Calculated properties

When bismuth antimonide [R3m] is calculated with MACE-MPA-0 (machine-learned potential) (remark: doubtful: it relaxed to a cell whose proportions differ from the given one's by over 8%), the volume is 34.8 Å^3/atom. We ran PET-OMAD-S (machine-learned potential) on PtPdGe$_{2}$ [Pmc2$_{1}$] and found that its volume is 16.0 Å^3/atom. We ran DFT (PBEsol) on ordered GaP$_{0.8}$As$_{0.2}$ [R3m] (uniaxial strain ε = +0.8% along [1$\bar{1}$00]) and found that its volume is 20.7 Å^3/atom. When WMoSe$_{2}$Te$_{2}$ [Cm] (uniaxial strain ε = +2.4% along [010]) is calculated with rev-vdW-DF2, the volume is 23.4 Å^3/atom. When anti-NiAs-type niobium nitride (P63/mmc before relaxation) is calculated with PET-OMAD-S (machine-learned potential), the volume is 10.4 Å^3/atom. Experimentally, it has a volume of 10.55 Å³/atom (diffraction). When Ge5SiN8 [Pm] (at 5 GPa) is calculated with DFT (PBE), the volume is 12.2 Å^3/atom. When Cu2ZnGeTe4 [I-4] (+1.6% biaxial strain in the (001) plane) is calculated with r2SCAN meta-GGA, the volume is 27.6 Å^3/atom. When TiTaGe$_{2}$Si$_{2}$ [F222] (uniaxial strain ε = -1.5% along [100]) is calculated with r2SCAN meta-GGA, the volume is 14.9 Å^3/atom. When Nb2Cd3As4 [P-43m] is calculated with r2SCAN meta-GGA, the volume is 24.3 Å^3/atom. When In6N5P [P3m1] is calculated with DFT (PBEsol), the volume is 16.9 Å^3/atom. When PbCdTe$_{2}$ [P$\bar{4}$m2] is calculated with DFT (PBE), the volume is 42.1 Å^3/atom. When ordered Ge$_{0.5}$Si$_{0.5}$O$_{2}$ [I4$_{1}$md] (-1% (001) biaxial strain) is calculated with CHGNet 0.3.0 (machine-learned potential), the volume is 8.7 Å^3/atom. We ran DFT (PBE) on ordered PtGe$_{0.25}$Si$_{0.75}$ [Pmc2$_{1}$] (uniaxial strain ε = -1% along [010]) and found that its volume is 15.7 Å^3/atom. When InBAs2 [P-4m2] (+3% biaxial strain in the (001) plane) is calculated with DFT (PBE), the volume is 21.7 Å^3/atom. When PZT 50/50 [Pmm2] is calculated with r2SCAN meta-GGA, the volume is 13.8 Å^3/atom. When ordered In$_{0.5}$Ga$_{0.5}$ [Aem2] is calculated with DFT (PBE), the volume is 25.3 Å^3/atom.